Simulation summary

## monoclinic Mg2TaN3 (space group C2/c, #15)
DFT-HSE06 results
heat of formation: -1.18 eV per atom

## La4N2S3 (space group C2/c), +3% uniaxial strain along [010]
DFT-PBEsol results
strain-induced change in total energy: 6.764 meV per atom
σ (uniaxial, tension positive): 3.064 GPa

## monoclinic Sc2AlN3 (space group C2/m, #12)
DFT-HSE06 results
average volume per atom: 10.3 Å³ per atom

## tetragonal CuBS2 (space group I-42d, #122)
PBEsol+D3 results
average volume per atom: 13.7 Å³ per atom

## tetragonal AlNi2 (space group I4/mmm, #139)
DFT-PBEsol results
remark: without LO-TO splitting
top zone-centre optical mode: 332 cm-1

## tetragonal CaAu2As2 (space group I4/mmm, #139)
DFT-r2SCAN results
out-of-plane (c-axis) ρλ product: 12.44 10⁻¹⁶ Ω m²

## orthorhombic BaSi2 (space group Pnma)
AM05 results
calculated minimum direct band gap: 0.931 eV
expt.: BaSi2 (Pnma): smallest direct gap 1.39 eV (film, 500 nm, 295 K, direct absorption edge from photocurrent spectrum)

## monoclinic ZrVSe2Te2 (space group P2/m, #10)
r2SCAN+rVV10 results
calculated density: 5.990 g cm⁻³
average nearest-neighbour interatomic distance: 2.657 Å
lattice constant a: 6.414 Å
unit-cell parameter b: 3.696 Å
lattice parameter c: 6.500 Å
conventional-cell β: 92.41 deg

## tetragonal zinc aluminum telluride (space group P-42m, #111)
DFT-r2SCAN results
lattice constant a: 5.944 Å
lattice parameter c: 6.100 Å
calculated density: 4.852 g cm⁻³
average nearest-neighbour interatomic distance: 2.647 Å
shortest interatomic distance involving Zn: 2.660 Å
expt.: ZnAl2Te4 (phase not stated): density 4.95 g/cm³

## Mg2Hf2AsP3 (space group Pm), at 1.5 GPa
DFT-PBEsol results
near-Fermi-level density of states (DOS, window half-width ≈ 0.2 eV): 0.183 states/eV per atom

## cubic Be2Au (space group Fd-3m, #227), on the lattice of Be2Cu
DFT-PBEsol results
resistivity ρ at 300 K: 5.5 μΩ-cm

## rhombohedral Ba2PtSi (space group R3m, #160)
DFT-r2SCAN results
average volume per atom: 37.3 Å³ per atom

## triclinic Au6Zn2Cu (space group P-1, #2)
vdW-DF3-opt1 results
near-Fermi-level density of states (DOS, window half-width ≈ 0.4 eV): 0.292 states/eV per atom

## zinc blende aluminum arsenide (space group F-43m, #216), +1.2% shear strain between [001] and [110]
DFT-r2SCAN results
strain-induced change in total energy: 0.601 meV per atom
σ_shear: 0.703 GPa

## monoclinic InBiS2 (space group P2/c, #13)
MS-B86bl results
heat of formation: -0.32 eV per atom

## rhombohedral La2Rh (space group R-3m, #166), -2.4% biaxial strain in the (0001) plane, other dimensions held
PET-MAD-S 1.6 (machine-learned potential) results
strain-induced change in total energy: 13.14 meV per atom
average of the two in-plane principal stresses (tension taken as positive): -2.920 GPa

## Y2MnRe3Al4C2 (space group Fmmm)
DFT-HSE06 results
remark: doubtful
calculated bandgap energy: 0.00 eV

## rhombohedral magnesium gallium selenide (space group R-3m, #166)
HSE06+D3(BJ) results
calculated bandgap energy: 1.31 eV
expt.: band gap 2.2 eV (290 K, optical absorption)

## trigonal Ti3C2N (space group P-3m1, #164)
MACE-MPA-0 (machine-learned potential) results
shear modulus (VRH average): 200.0 GPa
Young's modulus (Voigt–Reuss–Hill average): 485.1 GPa
C11: 549.6 GPa
C12: 148.1 GPa
C13: 157.0 GPa
C33: 510.1 GPa

## monoclinic Cu2Ga2SeTe3 (space group C2, #5)
r2SCAN+SOC results
conduction-band effective mass: 0.07 mₑ

## tetragonal MgCdSn2Bi4 (space group I-4, #82)
DFT-PBEsol results
near-Fermi-level density of states (DOS, window half-width ≈ 0.2 eV): 0.067 states/eV per atom

## wurtzite cadmium oxide, +2% uniaxial strain along [1-100]
DFT-PBEsol results
average volume per atom: 16.1 Å³ per atom
expt.: unstrained CdO (Fm-3m): volume 12.95 Å³/atom (diffraction)

## tetragonal Hg5SeTe4 (space group I-4m2, #119)
DFT-r2SCAN results
remark: without LO-TO splitting
top zone-centre optical mode: 146 cm-1

## beta-V2N (space group P-31m)
PET-OMat-S (machine-learned potential) results
remark: without LO-TO splitting
top zone-centre optical mode: 680 cm-1